Simulation summary

monoclinic magnesium cadmium oxide (Mg5Cd2O7) in C2/m, -1% biaxial strain in the (001) plane
functional: DFT-PBEsol
calculated band-gap energy: 1.64 eV

orthorhombic lead zirconium titanium oxide (Pb2ZrTiO6) in Pmm2
functional: DFT-PBE
D_calc: 7.492 g/cm3
mean nearest-neighbour (NN) spacing: 2.040 angstrom
lattice parameter a: 4.025 angstrom
unit-cell edge length b: 7.970 angstrom
⟨d_NN⟩ (Pb site, 12-fold coordination): 2.963 angstrom

orthorhombic manganese cobalt boride (MnCoB2) in Pmn21
functional: DFT (LDA)
DOS within ~0.2 eV of E_F: 0.585 states/eV per atom
electron spin polarization in an energy window around E_F: -39.76 %
highest spin magnetic moment among all atomic sites: 1.574 μB

trigonal ordered Hf0.5Zr0.5Se2 in P-3m1
functional: PBE+D3(BJ)
remark: doubtful: the gap is so narrow that the bands may be crossed or inverted
calculated lowest direct bandgap: 0.994 eV

monoclinic ordered Zn0.25Cd0.75S in Cm
functional: Stillinger-Weber (force field)
cell volume per atom: 23.5 Å3/atom

monoclinic HfSiN2O in P21, on the lattice of GeSiN2O
functional: DFT-PBE
lowest zone-center optical phonon frequency (negative if imaginary): 94.88 cm-1
direction-averaged optical dielectric constant: 4.458
mean long-wavelength refractive index: 2.111

monoclinic gallium aluminum nitride (GaAl2N3) in Pm, +0.5% uniaxial strain along [010]
functional: HSE06@PBE
calculated lowest direct bandgap: 4.317 eV
experiment: GaAl2N3 (alloy, P63mc): band gap = 4.87 eV (film, optical transmittance and reflectance)

hexagonal cesium nickel chloride (CsNiCl3) in P63/mmc, +2.4% uniaxial strain along [0001], other dimensions held
functional: DFT-PBEsol
magnetic moment: 0.40 μ_B/atom